Simulation summary

With vdW-DF-C09, we obtain for potassium sulfide in Pnma, #62 (on the lattice of Rb2S) a calculated direct band gap of 2.009 eV.

Calculations on LiZnF3 in Cmcm (at 4 GPa) with PBE0@PBE yield a calculated direct band gap of 8.035 eV.

Calculations on SnPbCs<sub>2</sub>ICl<sub>5</sub> in Pmmm, #47 with DFT-LDA yield a calculated direct band gap of 1.046 eV.

With DFT (PBEsol), we obtain for ordered Hf<sub>0.25</sub>Zr<sub>0.75</sub>O<sub>2</sub> in P-4m2, #115 a calculated direct band gap of 4.064 eV.

Calculations on ZnSiN2 in P3m1 with GW (G0W0 from PBE) yield a calculated direct band gap of 1.801 eV.

Calculations on phosphorus pentafluoride in P6<sub>3</sub>/mmc, #194 (+6.75% shear strain between [1-100] and [0001]) with DFT-LDA yield a calculated direct band gap of 7.335 eV.

Calculations on Sn<sub>2</sub>PbBaO<sub>6</sub> in Pmm2, #25 with HSE06@PBE yield a calculated direct band gap of 2.879 eV.

With DFT (PBEsol), we obtain for Al<sub>4</sub>PSb<sub>2</sub>As in Pm, #6 a calculated direct band gap of 0.631 eV.

Calculations on Ga<sub>4</sub>MgCdO<sub>8</sub> in F-43m, #216 (-2% biaxial strain in the (001) plane) with PBE+D3 yield a calculated direct band gap of 2.399 eV.

Calculations on ordered Cd<sub>0.5</sub>Hg<sub>0.5</sub>S in R3m, #160 with DFT (PBEsol) (remark: doubtful: the gap is so narrow that the bands may be crossed or inverted) yield a calculated direct band gap of 0.021 eV.

Calculations on TaAlCa<sub>2</sub>O<sub>6</sub> in I4/m, #87 (at 12 GPa) with RPBE yield a calculated direct band gap of 4.358 eV.

With DFT (PBEsol), we obtain for monoclinic Ga2AlInAsP3 in Cm a calculated direct band gap of 1.308 eV.

Calculations on ordered InGa0.5Al0.5O3 in Cm, no. 8 (+2% biaxial strain in the (001) plane, other dimensions held) with r2SCAN meta-GGA yield a calculated direct band gap of 2.020 eV.

Calculations on In2GaAlN4 in P21 (+3% shear strain between [100] and [010]) with HSE06 hybrid DFT yield a calculated direct band gap of 1.906 eV.

With HSE06 hybrid DFT, we obtain for In2AlN3 in Cmc21 (-2.4% biaxial strain in the (100) plane, other dimensions held) a calculated direct band gap of 2.167 eV.

Calculations on ordered Si<sub>0.5</sub>Ge<sub>0.5</sub> in Imm2, #44 with GFN1-xTB (tight binding) yield a calculated direct band gap of 0.722 eV.

Calculations on ZnCa<sub>2</sub>F<sub>6</sub> in Immm, #71 with PBE0@PBE yield a calculated direct band gap of 8.576 eV.

Calculations on Ba<sub>2</sub>CsPI<sub>2</sub> in P-6m2, #187 (+3.38% shear strain between [0001] and [11-20]) with B3LYP yield a calculated direct band gap of 2.394 eV.

Calculations on ordered K<sub>0.4</sub>Na<sub>0.6</sub>Cl in I4/mmm, #139 with DFT (PBEsol) yield a calculated direct band gap of 4.815 eV.

Calculations on Mo<sub>2</sub>W<sub>2</sub>S<sub>3</sub>Se<sub>5</sub> in Pm, #6 (+2.4% biaxial strain in the (001) plane, other dimensions held) with HSE06@PBE yield a calculated direct band gap of 1.657 eV.

With MS2, we obtain for Al<sub>3</sub>P<sub>2</sub>As in I-4m2, #119 a calculated direct band gap of 2.218 eV.

Calculations on cubic perovskite potassium niobate (-2% biaxial strain in the (001) plane) with DFT (PBE) yield a calculated direct band gap of 2.234 eV.

Experiment gives CaF2 (Fm-3m) a smallest direct gap of 12.1 eV (far-UV reflectance). Calculations on fluorite calcium fluoride with DFT-LDA yield a calculated direct band gap of 7.608 eV.

With GW (G0W0 from PBE), we obtain for Hf<sub>2</sub>SrBaO<sub>6</sub> in P4/mmm, #123 a calculated direct band gap of 5.474 eV.

Experimentally, La2O3 (C-form, Ia-3) has an optical gap of 5.6 eV (film, onset of strong absorption, UV absorption edge). With HSE06 hybrid DFT, we obtain for A-type lanthanum oxide a calculated direct band gap of 5.415 eV.

With mBJ, we obtain for Ga2AlB3N6 in R3 (at 3 GPa) a calculated direct band gap of 2.974 eV.

With DFT (PBEsol), we obtain for AlGaBN<sub>3</sub> in P3m1, #156 (at 6 GPa) a calculated direct band gap of 3.403 eV.

With DFT-LDA, we obtain for Ta<sub>2</sub>ScAlO<sub>8</sub> in P2, #3 (at 12 GPa) a calculated direct band gap of 3.945 eV.

Calculations on SnGeSSe in Pm, #6 (+1.5% shear strain between [010] and [100]) with rev-vdW-DF2 yield a calculated direct band gap of 0.942 eV.

Calculations on a nanosheet of zirconium disulfide (-1% biaxial strain in its plane) with PBE0@PBE yield a calculated direct band gap of 3.496 eV.

With DFT (PBE), we obtain for Zr<sub>2</sub>SrBaO<sub>6</sub> in Imm2, #44 a calculated direct band gap of 3.565 eV.

Experimentally, GaN (P63mc) has a band gap of 3.39 eV (300 K). Calculations on gallium nitride in P6<sub>3</sub>/mmc, #194 with DFT-LDA yield a calculated direct band gap of 1.745 eV.